Computed values

* Ba₃N₈O₆P₆ in P3̄: r²SCAN volume per atom 13.1 Å3/atom [experiment: volume 13.03 Å³/atom (297 K, diffraction)]
* mattagamite (CoTe₂): r²SCAN+rVV10 volume per atom 22.0 Å3/atom [experiment: volume 21.60 Å³/atom (diffraction)]
* YTh31 in Pm-3m: r²SCAN volume per atom 32.2 Å3/atom
* Al₃O₇P in R3m: HSE06 volume per atom 10.1 Å3/atom
* C₃Hf₄ in R3̄m: r²SCAN volume per atom 14.2 Å3/atom
* Co₈O₂₃Sr₈ in I4/mmm: r²SCAN volume per atom 11.4 Å3/atom
* Ag₂MgS₄Si in I4̄: r²SCAN volume per atom 21.6 Å3/atom
* Al₃Fe₄Si in R3̄m, no spin: r²SCAN volume per atom 11.1 Å3/atom
* Ag3PO4 in P-43n: r²SCAN+rVV10 volume per atom 13.4 Å3/atom [experiment: volume 13.68 Å³/atom (diffraction)]
* Mn₄OsV₅ in P4/mmm: GGA-PBEsol volume per atom 11.8 Å3/atom
* O₄TiV in Pc: r²SCAN+U+rVV10 volume per atom 10.0 Å3/atom
* 1T-TiSe2 in P-3m1: optB88-vdW volume per atom 22.1 Å3/atom [experiment: volume 21.80 Å³/atom (diffraction)]
* Ni7PdSi8 in P-1: GGA-PBEsol volume per atom 12.2 Å3/atom
* ThWSi2 in Pnma: LDA volume per atom 18.4 Å3/atom
* Bi₂KLiS₄ in R3̄m: r²SCAN+rVV10 volume per atom 23.9 Å3/atom
* Ta3B2 in P4/mbm: LDA volume per atom 12.1 Å3/atom